First-principles data

GGA-PBEsol gives Hf2YSbO8 [P1] a volume per atom of 12.0 Å³ per atom.
r2SCAN+rVV10 predicts that AlLuSe3 [Pnma] has a formation energy of -1.50 eV atom⁻¹.
GGA-PBE predicts that B2 ScZn [Pm-3m] has a formation energy of -0.38 eV atom⁻¹. As measured, it has a formation enthalpy of -83 kJ/mol (298 K, high-temperature direct synthesis calorimetry).
r2SCAN+U predicts that MgMoO3 [Cc] has a maximum local magnetic moment of 1.13 μB, a saturation magnetic polarisation Js of 0.43 T and a min(E_non-FM) − EFM of 1.9 meV per magnetic atom.
r²SCAN gives V3O7 [P1] a mass density of 3.50 g/cc, an energy relative to competing phases of 15 meV atom⁻¹ and a crystal binding energy relative to isolated atoms of 5.90 eV atom⁻¹. Experiment gives V3O7 (C2/c) a density of 3.58 g/cm³.
HSEsol gives Cs2TeI6 [Fm-3m] a calculated electronic band gap of 1.80 eV. In experiments on it, the optical gap is 1.59 eV (UV-vis reflectance).
r2SCANh predicts that CaCdB2O5 [P21/c] has a volume per atom of 11.7 Å³ per atom.
r²SCAN gives GaPt2Sc [P6_3/mmc] a mass density of 12.29 g/cc, an energy relative to competing phases of 7 meV atom⁻¹, a crystal binding energy relative to isolated atoms of 5.66 eV atom⁻¹ and a DOS at EF of 0.59 per eV per atom.
PBEsol+U+V predicts that CrSrCl4 [I4/mcm] (element: Cr) has an average linear-response Hubbard U of 5.91 eV, an average metal–ligand intersite Hubbard V from linear response of 0.46 eV and a d-projected weight at the valence-band maximum (VBM) within PBEsol+U+V of 6 %.
r2SCAN+U gives VO [P6_3/mmc] a formation energy of -2.10 eV atom⁻¹. Experiment gives VO (face-centred cubic, Fm-3m) a formation enthalpy of -431.8 kJ/mol, or -2.238 eV/atom (298 K).
r2SCAN+rVV10 gives Cs2SeBr6 [P-3m1] a volume per atom of 34.0 Å³ per atom.
r²SCAN gives PbPd2Ho2 [P4/mbm] a mass density of 11.33 g/cc, an energy relative to competing phases of -44 meV atom⁻¹ and a DOS at EF of 0.52 per eV per atom.
r²SCAN predicts that double perovskite ReBa2LiO6 has a net magnetic moment μ of 0.00 μB/atom.
r²SCAN predicts that Sr2MgReO6 [I4/m] has a ΔE for O2 release of 6.23 eV per molecule and a mass of O2 liberated in step 1 per unit mass of starting material of 10.0 %.
r²SCAN gives ilmenite-type LiAsO3 a B0 of 105 GPa.
r²SCAN predicts that ZnBaSbP [P4/nmm] has a mass density of 5.59 g/cc, an energy relative to competing phases of 42 meV atom⁻¹, a crystal binding energy relative to isolated atoms of 3.18 eV atom⁻¹ and a DOS at EF of 0.09 per eV per atom.